Q: What does r²SCAN give for NaTl4 (space group I4/mmm)?
A: The volume per atom is 33 Å3/atom.

Task: estimate the r²SCAN result for CsVNF3 (space group R3m, No. 160).
Answer: volume per atom 53 Å3/atom

Task: estimate the r²SCAN result for Ba2UN2S2 (space group I4/mmm, No. 139).
Answer: volume per atom 22 Å3/atom

Experimentally, GaF3 (R-3c) has a volume of 11.77 Å³/atom (293 K, diffraction).
Task: estimate the r²SCAN result for GaF3 (space group R-3c).
Answer: volume per atom 12 Å3/atom

Q: What does r2SCAN+rVV10 give for LuO(OH) (space group P21/m, No. 11)?
A: The volume per atom is 10 Å3/atom.

Task: estimate the PBEsol result for Sr4NiPt (space group R-3m, No. 166).
Answer: volume per atom 36 Å3/atom

Q: What does r²SCAN give for La2Rh2In (space group P4/mbm, No. 127)?
A: The volume per atom is 23 Å3/atom.

Q: What does r²SCAN give for ScRh3HgIn (space group P3m1, No. 156)?
A: The volume per atom is 16 Å3/atom.

Q: What does r²SCAN give for CsLi2TlBr4 (space group P-4m2, No. 115)?
A: The volume per atom is 30 Å3/atom.

Task: estimate the r²SCAN result for Nb4C3H (space group Pm-3m, No. 221).
Answer: volume per atom 11 Å3/atom

Task: estimate the r2SCAN+rVV10 result for KBr2 (space group I4/mmm, No. 139).
Answer: volume per atom 35 Å3/atom

Q: What does r²SCAN give for AlSnF5 (space group P21)?
A: The volume per atom is 13 Å3/atom.

Q: What does r²SCAN give for NiBe4Ge (space group F-43m, No. 216)?
A: The volume per atom is 9 Å3/atom.

Q: What does r²SCAN give for LiCaCd (space group Imma, No. 74)?
A: The volume per atom is 25 Å3/atom.

Q: What does r²SCAN give for LiPd2Al (space group Fm-3m)?
A: The volume per atom is 13 Å3/atom.

Q: What does r²SCAN give for Ba2TiPoO6 (space group R-3, No. 148)?
A: The volume per atom is 15 Å3/atom.

In the lab, Cs2LiScCl6 (R-3m) shows a volume of 27.66 Å³/atom (diffraction).
Task: estimate the r2SCAN+rVV10 result for Cs2LiScCl6 (space group P-3m1, No. 164).
Answer: volume per atom 27 Å3/atom

Experiment gives ScCl3 (R-3) a volume of 26.11 Å³/atom (293 K, diffraction).
Task: estimate the r2SCAN+D4 result for ScCl3 (space group R-3).
Answer: volume per atom 26 Å3/atom

In experiments on Na2S (Fm-3m), the volume is 23.39 Å³/atom (diffraction).
Q: What does r²SCAN give for Na2S (space group Pnma, No. 62)?
A: The volume per atom is 21 Å3/atom.

Task: estimate the r²SCAN result for VMoH4 (space group P4/mmm, No. 123) (no spin).
Answer: volume per atom 7 Å3/atom

Q: What does r²SCAN give for Zr12IrSb3 (space group P1, No. 1)?
A: The volume per atom is 23 Å3/atom.

Task: estimate the r2SCAN+rVV10 result for CsYTe2 (space group P63/mmc, No. 194).
Answer: volume per atom 39 Å3/atom

When ZrO (Fm-3m) is measured, the volume is 12.33 Å³/atom (diffraction).
Q: What does r²SCAN give for hexagonal ZrO (space group P-62m)?
A: The volume per atom is 13 Å3/atom.

Task: estimate the HSE06 result for SrZnSn2O6 (space group C2/m, No. 12).
Answer: volume per atom 15 Å3/atom

Task: estimate the PBEsol result for Mg3HfPd4 (space group Im-3m).
Answer: volume per atom 16 Å3/atom

Task: estimate the r²SCAN result for TlClO3 (space group R3m, No. 160).
Answer: volume per atom 17 Å3/atom

Q: What does r²SCAN give for Mn3GaB (space group Pm-3m, No. 221)?
A: The volume per atom is 13 Å3/atom.

As measured, ErMg (Pm-3m) has a volume of 26.54 Å³/atom (diffraction).
Q: What does r²SCAN give for B2 ErMg?
A: The volume per atom is 27 Å3/atom.

Task: estimate the r²SCAN result for ScMnB2 (space group Pnma, No. 62) (no spin).
Answer: volume per atom 10 Å3/atom

Q: What does r²SCAN give for PdCu2Al6 (space group P-62m)?
A: The volume per atom is 15 Å3/atom.

Task: estimate the PBE result for CuGeAs (space group P213).
Answer: volume per atom 18 Å3/atom

Q: What does r2SCAN+rVV10 give for ThWN3 (space group Pm-3m)?
A: The volume per atom is 12 Å3/atom.